DFT results

crystal, space group, system, method, volume [Å³ per atom], experiment
Mg₂AsO₅, "Pnnm, no. 58", -, GGA-PBEsol, 13.2, -
PbTl₄Te₃, "I4/mcm, no. 140", +0.75% biaxial strain in the (001) plane, GGA-PBEsol, 31.3, unstrained PbTl4Te3 (I4/mcm): volume = 31.96 Å³/atom (diffraction)
AgS4Br, I41/a, -, WC, 25.5, -
lonsdaleite Si, -, -, GGA-PBE, 20.4, Si (Fd-3m): volume = 20.02 Å³/atom (diffraction)
Ge₂Si₃, "R3m, no. 160", +1% biaxial strain in the (0001) plane, PET-OMat-S (machine-learned potential), 22.0, -
Sr₂AsF, "P4/mmm, no. 123", -3% biaxial strain in the (001) plane, SevenNet-l3i5 (machine-learned potential), 25.3, -
MoWS₂Se₂, "P6̄m2, no. 187", +0.5% uniaxial strain along [1-100], r2SCAN+D3(BJ), 19.2, -
ScGa2AlN4, P-42m, -0.5% biaxial strain in the (001) plane, PET-OMAD-S (machine-learned potential), 11.8, -
HgCdI₄, "P4̄m2, no. 115", -, PET-MAD-S 1.6+D3(BJ) (machine-learned potential), 40.3, -
HfSnP2I2, Pm, -3% biaxial strain in the (100) plane, optB88-vdW, 29.7, -
B20 CoGe, -, -, MACE-MPA-0 (machine-learned potential), 12.4, -
rhombohedral SbI₃, "R3̄, no. 148", -, PBE+D3, 40.1, volume = 42.20 Å³/atom (diffraction)